First-principles data

Crystal; Symmetry; System; Method; Mean atomic volume [Å^3/atom]; expt.
Cu2RuTe3; Pmn21, #31; -; r2SCAN+rVV10; 20.9; -
LaYIrO5; C2/m; no spin; r²SCAN; 13.8; -
Mn2WO5; Cc, #9; -; r2SCAN+U; 12.0; -
InPaO4; P21212, #18; -; r²SCAN; 13.9; -
CrRuO5; C2/c, #15; -; r2SCAN+rVV10; 12.4; -
Ni2SnRuO6; R3, #146; -; r2SCAN+U+rVV10; 10.5; -
BaZr(BO3)2; R-3c, #167; -; r2SCAN+rVV10; 13.0; BaZr(BO3)2 (R3c): volume = 13.07 Å³/atom (diffraction)
Fe2Rh3Si; C2/m, #12; -; r²SCAN; 13.0; -
Cu2RuO6; P321, #150; -; r²SCAN; 9.8; -
CuIn2GaO5; P-6m2; -; r²SCAN; 12.5; -
MgTe; P42/mmc, #131; -; r2SCAN+rVV10; 32.6; MgTe (P63mc): volume = 32.42 Å³/atom (diffraction)
Te2S5; P42/nmc, #137; -; r2SCAN+rVV10; 23.1; -